Calculated properties

orthorhombic Fe3Pt2Ni7 (space group Pmmm, No. 47) / MACE-MPA-0 (machine-learned potential) / formation energy: -0.1 eV per atom
FeNi3Si4 (space group R3) / SevenNet-l3i5 (machine-learned potential) / lowest optical phonon at the zone centre (negative if imaginary): 124.3 cm⁻¹
anatase titanium dioxide / DFT-LDA / computed band gap: 2.1 eV; vs observed: band gap 3.3 eV (anatase, approximate value)
Pt4Bi7Sb (space group R3), +1.6% biaxial strain in the (0001) plane / PET-OMat-S (machine-learned potential) / energy relative to the unstrained cell: 3.358 meV/atom / mean in-plane stress, positive in tension: 1.243 GPa
orthorhombic WGeSi (space group Ibam, No. 72), -2.4% uniaxial strain along [010] / DFT (PBEsol) / volume: 14 Å³ per atom
Pb2Sn2I7Br, sheet, +2% biaxial strain in its plane / PET-OMat-S (machine-learned potential) / energy relative to the unstrained cell: 2.760 meV/atom / mean in-plane stress, positive in tension: 0.348 N/m
rhombohedral Ag4Te3 (space group R-3m, No. 166) / WC / computed band gap: 0.0 eV
cubic In2Os2O7 (space group Fd-3m, No. 227) / r2SCAN meta-GGA / magnetic moment: 0.4 μB per atom
In4SbAs3 (space group P3m1), -1.6% biaxial strain in the (0001) plane / GFN1-xTB (tight binding) / energy relative to the unstrained cell: 3.714 meV/atom / mean in-plane stress, positive in tension: -1.270 GPa
orthorhombic Gd2NCl2I (space group Pbcn, No. 60) / PBE+U / largest spin moment on one atom: 6.860 μB
trigonal ordered GaAs0.5Sb0.5 (space group P3m1, No. 156), on the lattice of In2AsSb / DFT (PBE) / mean distance to the nearest neighbour: 2.714 Å / mean distance from the Ga site to its 4 nearest neighbours: 2.770 Å
tetragonal lead metastannate (PbSnO3) (space group P4mm, No. 99) / WC / computed smallest direct gap: 2.160 eV; vs observed: PbSnO3 (Fd-3m): band gap 2.8 eV (powder, UV-vis diffuse reflectance)